Simulation summary

## palladium cobaltate delafossite
r²SCAN+D4 results
cell volume per atom: 10.2 Å³/atom

## ErAu in Pm-3m
vdW-DF3-opt2 results
cell volume per atom: 22.0 Å³/atom
measured: volume = 22.08 Å³/atom (diffraction)

## CaTa₄O₁₁ in P6₃22, #182
r²SCAN+D3 results
cell volume per atom: 12.8 Å³/atom
measured: volume = 12.84 Å³/atom (diffraction)

## HoAu3 in Pmmn
DFT (PBEsol) results
cell volume per atom: 18.9 Å³/atom
measured: volume = 19.13 Å³/atom (diffraction)

## bismuth selenoiodide (BiSeI) in Pnma, #62
SCAN results
cell volume per atom: 34.5 Å³/atom
measured: volume = 32.34 Å³/atom (293 K, diffraction)

## Ni2B in I4/mcm
B3LYP results
cell volume per atom: 8.8 Å³/atom
measured: volume = 8.82 Å³/atom (diffraction)

## hexagonal CrH in P63/mmc
MS2 results
cell volume per atom: 7.2 Å³/atom

## Ca10Ge16B6O51 in Pba2
revPBE+D3 results
cell volume per atom: 11.5 Å³/atom

## spinel ZnSc₂S₄
vdW-DF2 results
cell volume per atom: 22.1 Å³/atom

## molybdenum oxydichloride (MoOCl₂) in C2/m, #12
PBE+U results
cell volume per atom: 24.2 Å³/atom

## anglesite (lead(II) sulfate)
PET-MAD (a learned potential that was trained on r²SCAN), at its own relaxed structure and not DFT's results
cell volume per atom: 13.3 Å³/atom

## clathrate-I Ba₄Au₃Ge₂₀
LAK results
cell volume per atom: 24.9 Å³/atom
measured: volume = 23.32 Å³/atom (diffraction)

## catangasite (CTGS)
r²SCAN0 results
cell volume per atom: 12.2 Å³/atom
measured: volume = 12.34 Å³/atom (293 K, diffraction)

## CaCuP₂O₇ in P2₁/c, #14
r²SCAN+U results
cell volume per atom: 11.8 Å³/atom
measured: volume = 11.77 Å³/atom (diffraction)

## chalcopyrite copper indium telluride
rVV10 results
cell volume per atom: 31.8 Å³/atom
measured: volume = 29.33 Å³/atom (diffraction)

## Ag7PbP3S12 in P21/c
RPBE results
remark: it relaxed far from the starting structure
cell volume per atom: 25.3 Å³/atom
measured: volume = 21.37 Å³/atom (293 K, diffraction)